Simulation summary

Crystal; Space group; System; Theory; Remark; Highest-frequency Γ mode without LO–TO splitting [cm-1]; measured
Rb₂TlRhF₆; Fm3̄m, #225; -; HSE; without LO-TO splitting; 538; -
ScZrN; P6̄m2, #187; +1.5% biaxial strain in (112̄0), no Poisson relaxation; HSE; without LO-TO splitting; 546; -
CsNS3; R3m; -; r²SCAN; without LO-TO splitting; 810; -
Ca₂LaTaO₆; C2/m, #12; under +1.12% shear between [100] and [010]; r²SCAN; without LO-TO splitting; 774; -
3R-LaCuO₂; -; -1.2% equibiaxial strain in (0001); PET-OMAD-S (machine-learned potential); without LO-TO splitting; 633; unstrained LaCuO2 (3-layer polytype, R-3m): highest zone-centre phonon = 652 cm⁻¹ (powder, Raman)
Ag₂HgSnSTe₃; Cm, #8; -; GGA-PBEsol; without LO-TO splitting; 289; -
orthorhombic barium disilicide; -; uniaxial strain ∥ [010]: -1%; GGA-PBEsol; without LO-TO splitting; 487; BaSi2 (orthorhombic, Pnma): highest zone-centre phonon = 486 cm⁻¹ (film, Raman microscopy)
In₃Ga₂AsSb₄; R3m, #160; -; PET-MAD-S 1.6 (machine-learned potential); without LO-TO splitting; 243; -
Y₃Zn₂CdIn₆; C2/m, #12; uniaxial strain ∥ [010]: +1%; GGA-PBEsol; without LO-TO splitting; 190; -
BaSrCa₂Si₂; Pmn2₁, #31; -; HSE; without LO-TO splitting; 238; -
NaLa2CsTe4; P2/m; -; HSE; without LO-TO splitting; 149; -
Ti₃InN; Pm3̄m, #221; -; DFT-LDA; without LO-TO splitting; 625; -